{"compound": "rhombohedral CdZnSeTe", "space_group": "R3m", "system": "under uniaxial strain of +1% in the [1-100] direction", "method": "PET-MAD-S 1.6 (machine-learned potential)", "wavenumber of the lowest-lying optical phonon at the Brillouin zone centre (negative if imaginary) [cm-1]": 38.36}
{"compound": "nisbite (NiSb2)", "system": "(010) in-plane biaxial strain of +0.8%", "method": "DFT (r2SCAN)", "average volume per atom [A^3/atom]": 21.4, "experimental value": "unstrained NiSb2 (Pnnm): volume = 19.00 Å³/atom (diffraction)"}
{"compound": "orthorhombic Ba2SrTi3O9", "space_group": "Cmmm", "system": "(001) in-plane biaxial strain of +0.5%", "method": "MACE-MPA-0 (machine-learned potential)", "E(ε) − E(0) [meV per atom]": 0.629, "mean in-plane stress σ_∥ (positive = tensile) [GPa]": 1.558}
{"compound": "ZrWC", "space_group": "P3m1", "system": "-2.25% biaxial strain in the (11-20) plane", "method": "DFT-PBEsol", "density of states within about 0.2 eV of the Fermi energy [states/eV per atom]": 0.574, "average electron speed at the Fermi level [10⁵ m/s]": 2.339}
{"compound": "CrTiVN3", "space_group": "P3m1", "method": "DFT-PBE", "remark": "doubtful", "formation energy per atom [eV/atom]": -0.98}
{"compound": "SbOF", "space_group": "P21/c", "method": "HSE06@PBE", "theoretical bandgap energy [eV]": 3.99}
{"compound": "orthorhombic SrHfO3", "space_group": "Cmcm", "method": "HSE06@PBE", "theoretical bandgap energy [eV]": 5.73, "experimental value": "SrHfO3 (cubic perovskite, Pm-3m): band gap = 6.1 eV"}
{"compound": "tetragonal HfRuSe4", "space_group": "P4/mmm", "system": "fixed HfSnSe4 cell", "method": "DFT-PBE", "density of states within about 0.2 eV of the Fermi energy [states/eV per atom]": 0.528}
{"compound": "alpha-LiFeO2-type LiInO2", "system": "(001) in-plane biaxial strain of +1.2%", "method": "DFT (LDA)", "average volume per atom [A^3/atom]": 10.8}
{"compound": "tetragonal K2TaVO6", "space_group": "P4/mmm", "method": "SCAN", "remark": "doubtful: the gap is so narrow that the bands may be inverted", "electron effective mass [mₑ]": 0.36}
{"compound": "triclinic Cd3Br4Cl2", "space_group": "P-1", "system": "(100) in-plane biaxial strain of -3.6%", "method": "PBE0@PBE", "theoretical bandgap energy [eV]": 4.93}
{"compound": "tetragonal ZrOS", "space_group": "P-4m2", "method": "PBE0@PBE", "theoretical bandgap energy [eV]": 3.63}